First-principles data

GFN1-xTB (tight binding) run on rock-salt GaAs in Fm-3m, on the lattice of AlAs finished: polycrystalline shear modulus in the Voigt-Reuss-Hill approximation = 36.67 GPa, E_Hill = 101.3 GPa, C11 = 269.4 GPa, C12 = 79.24 GPa, C44 = 16.88 GPa, Poisson's ratio (Voigt–Reuss–Hill average) = 0.382; vs observed: unstrained GaAs (F-43m): shear modulus 46.6 GPa, Poisson's ratio 0.244 (isotropic average of measured elastic constants); unstrained GaAs (zincblende, F-43m): Young's modulus 120 GPa
PET-MAD-S 1.6+D3(BJ) (machine-learned potential) run on ordered In₀.₅Ga₀.₅Se in R3m, rhombohedral finished: polycrystalline shear modulus in the Voigt-Reuss-Hill approximation = 17.92 GPa, E_Hill = 45.07 GPa, C11 = 81.61 GPa, C12 = 23.61 GPa, C13 = 12.68 GPa, C33 = 39.02 GPa
MACE-MPA-0+D3(BJ) (machine-learned potential) run on Mo₂W₂S₇Se in Cm, monoclinic finished: polycrystalline shear modulus in the Voigt-Reuss-Hill approximation = 45.79 GPa, E_Hill = 113.0 GPa
GGA-PBEsol run on AlGaIn₂Se₆ in P6̄m2, hexagonal finished: polycrystalline shear modulus in the Voigt-Reuss-Hill approximation = 19.19 GPa, E_Hill = 52.32 GPa, C11 = 85.72 GPa, C12 = 68.83 GPa, C13 = 36.37 GPa, C33 = 119.5 GPa
SevenNet-l3i5 (machine-learned potential) run on Rb₃As₅O₉ in P31m, trigonal finished: polycrystalline shear modulus in the Voigt-Reuss-Hill approximation = 5.89 GPa, E_Hill = 15.46 GPa, C11 = 22.80 GPa, C12 = 11.84 GPa, C13 = 6.17 GPa, C33 = 29.63 GPa
PET-OMAD-S (machine-learned potential) run on diamond-cubic Ge in Fd-3m, at 1.5 GPa finished: polycrystalline shear modulus in the Voigt-Reuss-Hill approximation = 39.00 GPa, E_Hill = 98.84 GPa, C11 = 107.7 GPa, C12 = 52.24 GPa, C44 = 49.05 GPa, Poisson's ratio (Voigt–Reuss–Hill average) = 0.267; vs observed: Ge (Fd-3m): C44 67.1 GPa (at room temperature, by ultrasonic waves, on a single crystal); Ge (Fd-3m) at ambient pressure: shear modulus 56.4 GPa (treated as isotropic solid), Young's modulus 130 GPa, C11 128.5 GPa (300 K), C12 47.9 GPa (single crystal, 293 K, ultrasonic), Poisson's ratio 0.27 (298 K)
SevenNet-l3i5 (machine-learned potential) run on ScAuSSe in R3m, rhombohedral (remark: doubtful: it relaxed to a cell whose proportions differ from the given one's by over 8%) finished: polycrystalline shear modulus in the Voigt-Reuss-Hill approximation = 6.74 GPa, E_Hill = 18.74 GPa, C11 = 66.11 GPa, C12 = 48.64 GPa, C13 = 8.20 GPa, C33 = 32.06 GPa
MACE-MPA-0 (machine-learned potential) run on Al₂CoRu in P4/mmm, tetragonal finished: polycrystalline shear modulus in the Voigt-Reuss-Hill approximation = 116.0 GPa, E_Hill = 287.8 GPa, C11 = 321.6 GPa, C12 = 119.9 GPa, C13 = 107.2 GPa, C33 = 348.9 GPa
MACE-MPA-0+D3(BJ) (machine-learned potential) run on In₄TeSe₂S in P3m1, trigonal finished: polycrystalline shear modulus in the Voigt-Reuss-Hill approximation = 12.51 GPa, E_Hill = 32.77 GPa, C11 = 58.25 GPa, C12 = 21.45 GPa, C13 = 14.49 GPa, C33 = 45.02 GPa
DFT-LDA run on GeSSe in P3m1, trigonal finished: polycrystalline shear modulus in the Voigt-Reuss-Hill approximation = 20.76 GPa, E_Hill = 53.77 GPa, C11 = 128.4 GPa, C12 = 62.10 GPa, C13 = 19.06 GPa, C33 = 35.73 GPa
EAM (force field) run on NiCoFe₂ in P4/mmm, tetragonal finished: polycrystalline shear modulus in the Voigt-Reuss-Hill approximation = 54.23 GPa, E_Hill = 145.9 GPa, C11 = 177.3 GPa, C12 = 145.8 GPa, C13 = 146.4 GPa, C33 = 177.9 GPa
SevenNet-0 (machine-learned potential) run on TiSi3C4 in P3m1 finished: polycrystalline shear modulus in the Voigt-Reuss-Hill approximation = 84.15 GPa, E_Hill = 221.5 GPa, C11 = 341.2 GPa, C12 = 141.2 GPa, C13 = 117.7 GPa, C33 = 374.4 GPa
MACE-MPA-0 (machine-learned potential) run on L12 FeNi₃ in Pm3̄m, cubic finished: polycrystalline shear modulus in the Voigt-Reuss-Hill approximation = 103.2 GPa, E_Hill = 266.4 GPa, C11 = 307.7 GPa, C12 = 164.3 GPa, C44 = 131.7 GPa, Poisson's ratio (Voigt–Reuss–Hill average) = 0.291; vs observed: C11 250.8 GPa (rectangular parallelepiped resonance), C12 153.8 GPa (rectangular parallelepiped resonance), C44 123 GPa (rectangular parallelepiped resonance)
MACE-MPA-0 (machine-learned potential) run on KBiHf2O6 in C2/m finished: polycrystalline shear modulus in the Voigt-Reuss-Hill approximation = 35.22 GPa, E_Hill = 94.15 GPa, Poisson's ratio (Voigt–Reuss–Hill average) = 0.337, vL (polycrystal) = 4.780 km s⁻¹, vt (polycrystal) = 2.373 km s⁻¹, elastic-constant Debye temperature TD = 299.2 K
PET-OMat-S (machine-learned potential) run on Ge₈SiC in Imm2, orthorhombic finished: polycrystalline shear modulus in the Voigt-Reuss-Hill approximation = 48.92 GPa, E_Hill = 119.0 GPa, Poisson's ratio (Voigt–Reuss–Hill average) = 0.216, hardness (Vickers, empirical estimate) = 7.387 GPa, vL (polycrystal) = 5.217 km s⁻¹, vt (polycrystal) = 3.141 km s⁻¹
DFT-LDA run on ScYN2 in P4/mmm, on the lattice of ScInN2 finished: polycrystalline shear modulus in the Voigt-Reuss-Hill approximation = 171.4 GPa, E_Hill = 421.5 GPa, C11 = 491.1 GPa, C12 = 193.3 GPa, C13 = 115.9 GPa, C33 = 509.5 GPa